Calculated properties

With WC, we obtain for a (100)-oriented surface of CaCoNiAs₂ (I4̄m2) (8.0-Å-thick slab) (remark: doubtful) a work function Φ of 4.07 eV.

With r2SCAN+rVV10, we obtain for the point defect In_Hf in HfZrSe₂Te₂ (P3̄m1) (1 of 4 replaced) (remark: doubtful: it includes the strain energy of another functional's geometry) a substitutional energy of 2.75 eV.

With r²SCAN, we obtain for a (101̄0)-oriented surface of hcp hafnium (11.1-Å-thick slab) a mean density of states in a window of roughly ±0.2 eV centred on E_F of 1.278 states/eV per atom.

With LDA, we obtain for a neutral Si-on-Pt antisite in TiPtPd2Si4 (Pm) (32-atom cell) a mean radial shift ⟨Δr⟩ of the defect's first neighbours (negative if inward) of -0.006 angstrom and a maximum atomic displacement in the host lattice of 0.359 angstrom.

Calculations on Ta2O5 (Cmmm) with HSE03 yield a computed widest DOS gap near the Fermi level E_F of 3.296 eV and a computed energy of the lowest unoccupied state relative to the highest occupied state of 3.296 eV. Measurements on Ta2O5 (phase not stated) find a band gap of 4.0 eV (approximate).

Calculations on Sb₈Se₃S₉ (Pm) with PBE+D3(BJ) yield a ΔE_f of -0.35 eV atom⁻¹.

With r²SCAN, we obtain for alpha-nickel(II) sulfide (P6₃/mmc) an atomic volume of 13.1 Å^3/atom. When NiS (P63/mmc) is measured, the volume is 13.60 Å³/atom (diffraction).

With r²SCAN, we obtain for Co2PdNi2 (I4mm) a net spin moment of 1.10 μB per atom.

With GGA-PBEsol, we obtain for the point defect Se_As in In₅GaN₄As₂ (P31m) (1 of 6 replaced) an a-axis lattice constant of 6.493 angstrom, a c of 6.027 angstrom, a ⟨d⟩ from the doped site to its 4 NNs of 2.621 angstrom and an atomic volume change ΔΩ/Ω_0 of 0.461 %.

Calculations on an atomically thin sheet of HfTiS₄ (C2/c) (1L) with GGA-PBE yield a computed lowest direct bandgap of 0.598 eV.

With r2SCAN+rVV10, we obtain for an atomically thin sheet of InOCl (indium oxychloride) (Pmmn) (1L) an E_vac − E_CBM of 4.81 eV.

With GGA-PBEsol, we obtain for a neutral Al vacancy in Nb2CAl MAX phase (P63/mmc) (32-atom cell) a mean density of states in a window of roughly ±0.4 eV centred on E_F of 0.461 states/eV per atom.